Within DFT (PBEsol), Si8Ge3C3Sn2 (Pm) (at 3 GPa) is found to have a volume per atom of 17 Å3/atom.

In3GaS4Te2 (Cm) was studied in r2SCAN meta-GGA, where its volume per atom equals 30 Å3/atom.

full-Heusler ScPd2Pb was studied in AM05, where its volume per atom equals 18 Å3/atom.

CdBr3 (C2) was studied in vdW-DF2 (remark: doubtful: it relaxed to a cell whose proportions differ from the given one's by over 8%), where its volume per atom equals 37 Å3/atom.

Within optPBE-vdW, SeTe (C2/m) (+2% biaxial strain in the (001) plane) is found to have a volume per atom of 32 Å3/atom.

Experiment gives Se (P21/c) a volume of 30.13 Å³/atom (diffraction). Within DFT-LDA, Se (C2/m) is found to have a volume per atom of 22 Å3/atom.

AgRu (R-3m) was studied in DFT (PBEsol), where its volume per atom equals 15 Å3/atom.

Within PET-MAD-S 1.6+D3(BJ) (machine-learned potential), Cd2Hg3S5 (R3m) is found to have a volume per atom of 25 Å3/atom.

La2ScInO6 (P21/c) was studied in PET-OMAD-S (machine-learned potential), where its volume per atom equals 14 Å3/atom.

Experiment gives CaAuIn (Pnma) at ambient pressure a volume of 23.72 Å³/atom (diffraction). Within PET-OMAD-S (machine-learned potential), CaAuIn (Pnma) (at 4 GPa) is found to have a volume per atom of 22 Å3/atom.

Within HSE06 hybrid DFT, Ti5NbIr6 (Immm) is found to have a volume per atom of 15 Å3/atom.

In experiments on MnCoSi (Pnma), the volume is 12.27 Å³/atom (diffraction). Within MACE-MPA-0 (machine-learned potential), MnCoSi (P-62m) is found to have a volume per atom of 12 Å3/atom.

In3AsSb2 (P-3m1) (+1.6% uniaxial strain along [0001]) was studied in PET-OMAD-S (machine-learned potential), where its volume per atom equals 26 Å3/atom.

Within DFT (PBEsol), Ti6AlInN2 (P4/mmm) is found to have a volume per atom of 14 Å3/atom.

Pb3HgTe4 (P1) (P1 order with 46% unlike pairs) was studied in r2SCAN meta-GGA, where its volume per atom equals 35 Å3/atom.

Ir8Ni (I4/mmm) (+1.5% uniaxial strain along [100]) was studied in GFN1-xTB (tight binding), where its volume per atom equals 15 Å3/atom.

Within r2SCAN meta-GGA, Cd3Zn2STe4 (Cm) is found to have a volume per atom of 30 Å3/atom.

In the lab, unstrained NiMnSb (F-43m) shows a volume of 17.23 Å³/atom (diffraction). Within DFT-LDA, half-Heusler NiMnSb (F-43m) (+1.5% biaxial strain in the (001) plane) is found to have a volume per atom of 16 Å3/atom.

Measurements on unstrained Sb4Te3 (R-3m) find a volume of 31.50 Å³/atom (293 K, diffraction). Within optPBE-vdW, Sb4Te3 (R-3m) (-0.75% biaxial strain in the (0001) plane) is found to have a volume per atom of 34 Å3/atom.

As measured, C18H24N2O4 (P-1) at ambient pressure has a volume of 9.02 Å³/atom (93 K, diffraction). Within HSE06+D3, C18H24N2O4 (P-1) (at 1 GPa) is found to have a volume per atom of 8 Å3/atom.

C6H4BCl3N2S (C2/m) was studied in r²SCAN+D3(BJ), where its volume per atom equals 14 Å3/atom.

Within DFT (PBEsol), YScCu2O4 (P-3m1) (-1.2% biaxial strain in the (0001) plane) is found to have a volume per atom of 14 Å3/atom.

D022 TiAl3 was studied in r2SCAN meta-GGA, where its volume per atom equals 16 Å3/atom.

VTaSiC3 (P3m1) was studied in DFT (PBEsol), where its volume per atom equals 12 Å3/atom.